Task: estimate the r²SCAN+U result for orthorhombic F$_2$Na$_4$NiO$_7$P$_2$ [Imma].
Answer: volume 12.8 Å³ per atom

Q: What does DFT (r2SCAN) give for rhombohedral Ga$_3$InSn$_3$ [R$\bar{3}$]?
A: The volume is 24.0 Å³ per atom.

Q: What does DFT (r2SCAN) give for tetragonal NbTa$_4$W [P4/mmm]?
A: The volume is 17.6 Å³ per atom.

Q: What does DFT (r2SCAN) give for rhombohedral Ag$_2$C$_2$CaO$_6$ [R$\bar{3}$]?
A: The volume is 12.5 Å³ per atom.

Task: estimate the DFT (r2SCAN) result for mullite-type Al$_8$B$_4$O$_{18}$.
Answer: volume 10.2 Å³ per atom
Experimentally, Al8B4O18 (C2/m) has a volume of 10.30 Å³/atom (293 K, diffraction).

Q: What does DFT (r2SCAN) give for monoclinic Ag$_5$PSe$_6$ [C2/m]?
A: The volume is 20.6 Å³ per atom.

Task: estimate the DFT (r2SCAN) result for tetragonal B$_2$NiRu$_5$Sc$_2$ [P4/mbm].
Answer: volume 12.7 Å³ per atom

Task: estimate the DFT (r2SCAN) result for orthorhombic B$_3$Ba$_3$ClO$_9$Pb$_2$ [C222$_1$].
Answer: volume 16.7 Å³ per atom
Experimentally, it has a volume of 16.68 Å³/atom (296 K, diffraction).

Task: estimate the r²SCAN+rVV10 result for monoclinic Ag$_2$Br$_6$Rb$_2$Sr [C2/m].
Answer: volume 35.3 Å³ per atom

Task: estimate the r²SCAN+rVV10 result for monoclinic C$_8$H$_5$F$_2$N$_3$S [P2$_1$/c].
Answer: volume 10.5 Å³ per atom

Q: What does DFT (r2SCAN) give for Pb2Sb2O7 [Fd-3m]?
A: The volume is 14.0 Å³ per atom.
Experiment gives it a volume of 12.78 Å³/atom (diffraction).

Task: estimate the DFT (r2SCAN) result for tetragonal HgLi$_2$Pb [P4/mmm].
Answer: volume 20.0 Å³ per atom

Task: estimate the DFT (r2SCAN) result for cubic Cu$_4$Ni$_4$Sr$_3$ [I$\bar{4}$3m].
Answer: volume 18.3 Å³ per atom

Task: estimate the r²SCAN+U result for monoclinic F$_{11}$Fe$_6$O [Cm].
Answer: volume 12.0 Å³ per atom

Q: What does r²SCAN+U give for Ba6Mn5O16 [Cmce]?
A: The volume is 14.0 Å³ per atom.
When it is measured, the volume is 13.88 Å³/atom (diffraction).

Q: What does DFT (r2SCAN) give for monoclinic AgYZn$_{11}$ [C2/m]?
A: The volume is 15.5 Å³ per atom.

Task: estimate the DFT (r2SCAN) result for hexagonal Al$_2$HfLaPd$_4$ [P$\bar{6}$m2].
Answer: volume 18.7 Å³ per atom

Task: estimate the DFT (r2SCAN) result for SrZnPuO5 [C2/c].
Answer: volume 15.2 Å³ per atom

Task: estimate the r²SCAN+rVV10 result for monoclinic Bi$_3$InLaMg [P2$_1$/m].
Answer: volume 31.0 Å³ per atom

Q: What does r²SCAN+rVV10 give for triclinic C$_{14}$Cl$_{10}$ [P$\bar{1}$]?
A: The volume is 16.7 Å³ per atom.
As measured, it has a volume of 17.00 Å³/atom (100 K, diffraction).

Q: What does DFT (r2SCAN) give for tetragonal Al$_4$Gd$_2$Ge$_2$Pt [I4/mmm]?
A: The volume is 19.5 Å³ per atom.

Q: What does DFT (r2SCAN) give for orthorhombic Ga$_3$La$_2$Sn$_3$ [Pmmm]?
A: The volume is 24.9 Å³ per atom.

Q: What does DFT (r2SCAN) give for monoclinic AsO$_2$ [C2/c]?
A: The volume is 10.4 Å³ per atom.
In experiments on AsO2 (Pnma), the volume is 13.63 Å³/atom (diffraction).

Q: What does DFT (r2SCAN) give for hexagonal Al$_{12}$Ru$_4$Tb$_3$ [P6$_3$/mmc]?
A: The volume is 16.7 Å³ per atom.

Q: What does r²SCAN+rVV10 give for Tl5LaSe4 [C2/m]?
A: The volume is 31.5 Å³ per atom.

Q: What does r²SCAN+U give for monoclinic Cl$_8$Na$_2$NpPu [P2/m]?
A: The volume is 29.4 Å³ per atom.

Q: What does DFT (r2SCAN) give for orthorhombic In$_3$Ir$_2$Sr$_3$ [Cmcm]?
A: The volume is 27.3 Å³ per atom.

Task: estimate the r²SCAN+rVV10 result for orthorhombic Br$_2$IK$_5$O [Immm].
Answer: volume 33.0 Å³ per atom

Task: estimate the DFT (r2SCAN) result for Y4GeAs2Se [P2/m].
Answer: volume 24.8 Å³ per atom

Task: estimate the DFT (r2SCAN) result for NpFeC2 [Amm2].
Answer: volume 12.6 Å³ per atom

Task: estimate the DFT (r2SCAN) result for hexagonal AlNiZr [P$\bar{6}$2m].
Answer: volume 15.8 Å³ per atom

Q: What does DFT (r2SCAN) give for YZrPd4Al2 [P-6m2]?
A: The volume is 17.9 Å³ per atom.